With PBEsol, we obtain for PbZnSeTe (R3m) a lattice constant a of 4.130 Å, a length of lattice vector c of 20.61 Å, a crystallographic density D_x of 7.841 g/cm³ and a mean nearest-neighbour (NN) spacing of 2.838 Å.
With PBE, we obtain for Bi1 Mn2 O6 Sb1 (R3, #146) a ΔH_f of -1.43 eV/atom.
With SCAN, we obtain for As2 In3 P1 (C2221, #20) (remark: doubtful: it includes the strain energy of another functional's geometry) an energy difference ΔE with respect to the I-4m2 ordered configuration of -2.331 meV atom⁻¹.
Calculations on Hf1 O4 Ti1 (P21, #4) with PBEsol yield a ΔH_f of -3.39 eV/atom. When Hf1 O4 Ti1 (orthorhombic alpha-PbO2 type, disordered, Pbcn) is measured, the formation enthalpy is -2034 kJ/mol (powder, 298 K, oxide-melt solution calorimetry with tabulated oxide enthalpies).
With PBEsol, we obtain for Nb3 Ni1 Se6 (P6322, #182) (remark: not the ground state) a volume of 18.8 Å³/atom.
With PBE, we obtain for Ge1 Si14 Sn1 (P-42m, #111) a CBM effective mass of 0.27 mₑ.
With PBEsol, we obtain for wurtzite MgO (P63mc, #186) (-0.8% uniaxial deformation along [1-100]) a lowest ω_opt(Γ) (< 0 if imaginary) of 187.2 cm-1.
Calculations on Hf3TiO8 (I-42m) (+2.4% uniaxial strain along [110], other dimensions held) with r2SCAN yield a hole effective mass (harmonic mean over directions) of 1.737 mₑ, an E_strained − E_unstrained of 5.166 meV atom⁻¹ and a uniaxial stress (tension positive) of 6.924 GPa.
With mBJ, we obtain for O4 Si1 Sn1 (P21, #4) a CBM effective mass of 0.75 mₑ.
Calculations on C1 Ge3 Pb4 (Amm2, #38) with LDA yield a lowest ω_opt(Γ) (< 0 if imaginary) of 26.16 cm-1.
With PBE, we obtain for HfSiC2 (R3m) (+2.25% biaxial strain in the (0001) plane, other dimensions held) an E_strained − E_unstrained of 14.75 meV atom⁻¹ and a direction-averaged in-plane stress σ_ip (positive for tension) of 7.569 GPa.
Calculations on a 2D form of S2 Se2 Ta1 W1 with PBEsol (remark: doubtful) yield a work function of 4.94 eV.
Calculations on Ba2 I2 O1 (Cmmm, #65) (-1% uniaxial deformation along [010]) with AM05 yield a computed VBM–CBM gap of 2.60 eV.
With LAK, we obtain for Zr2MoCN2 (P3m1) (remark: doubtful: it includes the strain energy of another functional's geometry) a ΔH_f of -1.09 eV/atom.
With PET-OMat-S (machine-learned potential), we obtain for As2 Co1 Mn1 V2 (R3m, #160) (biaxially strained by -4.5% in the (11-20) plane, cell otherwise fixed) (remark: without LO-TO splitting) a highest phonon wavenumber at q = 0 (without LO–TO splitting) of 379 cm-1.
With PBEsol, we obtain for BPO4 (C2) a computed smallest valence-to-conduction band gap at the same k-point of 3.770 eV.
With PBE, we obtain for Co1 Mn1 Pd3 Pt3 (P-4m2, #115) a volume of 14.8 Å³/atom.
With r2SCAN, we obtain for LaFeO3 (Pm-3m) (on the lattice of LaAlO3) a density of states within about 0.2 eV of the Fermi energy of 0.328 states/eV per atom, a spin polarization near E_F of -41.76 % and a largest local spin magnetic moment μ_spin of 3.351 μB. Experimentally, LaFeO3 (Pnma) has an ordered moment of 4.4 μB (for Fe, at 110 K, by neutron diffraction, on a polycrystal).
With PW91, we obtain for ScV2N2Br (P-6m2) (+3% uniaxial strain along [1-100]) a volume of 13.5 Å³/atom.
Calculations on wurtzite AlAs (keeping the GaAs lattice) with GFN1-xTB (tight binding) yield an isotropic shear modulus μ (Hill approximation) of 25.51 GPa, a Hill-averaged Young's modulus of 60.84 GPa, an elastic tensor component C11 of 69.56 GPa, an elastic tensor component C12 of 18.12 GPa, an elastic tensor component C13 of 8.81 GPa and an elastic tensor component C33 of 86.42 GPa. When unstrained AlAs (F-43m) is measured, the shear modulus is 44 GPa and the Young's modulus is 116 GPa.
With PBE, we obtain for Ba1 Ca1 H18 Re2 (P-3m1, #164) (+1.2% uniaxial deformation along [0001]) a volume of 9.3 Å³/atom.
Calculations on Al1 Ga1 In2 P4 (P3m1, #156) with SevenNet-0 (machine-learned potential) yield a ΔH_f of -0.35 eV/atom.
With mBJ, we obtain for Pb2HfTiO6 (P4mm) (remark: doubtful) a CBM effective mass of 1.03 mₑ.
With PBE+D3(BJ), we obtain for Al1 B7 N8 (Cm, #8) (at 1 GPa) (remark: doubtful) a CBM effective mass of 1.08 mₑ.
Calculations on S1 Se1 Ti1 (P3m1, #156) (keeping the HfSSe lattice) with HSE06 yield a computed VBM–CBM gap of 0.98 eV.
Calculations on Ag1 Ga1 Hg2 S4 (Pmn21, #31) with HSE06@PBE yield a computed smallest valence-to-conduction band gap at the same k-point of 1.280 eV.
Calculations on Ba2VIrO6 (Fm-3m) with r2SCAN yield a net magnetization of 0.00 μ_B/atom.
Calculations on Ag3Cu3Sn2 (Pmm2) with PBEsol yield a ΔH_f of 0.03 eV/atom.
Calculations on O4 Si1 Ti1 (F-43m, #216) with PBEsol yield an isotropic shear modulus μ (Hill approximation) of 25.66 GPa, a Hill-averaged Young's modulus of 71.70 GPa, an elastic tensor component C11 of 138.6 GPa, an elastic tensor component C12 of 104.6 GPa, an elastic tensor component C44 of 33.87 GPa and a Poisson's ratio from the Hill-averaged bulk and shear moduli of 0.397.
Calculations on Eu1 Pb1 S2 (R-3m, #166) with PBE yield a largest local spin magnetic moment μ_spin of 6.583 μB.
With r2SCAN, we obtain for As3N5 (Imm2) a computed smallest valence-to-conduction band gap at the same k-point of 2.094 eV.
Calculations on Ba4 O12 Ti1 Zr3 (P4/mmm, #123) with PBEsol yield a CBM effective mass of 0.70 mₑ.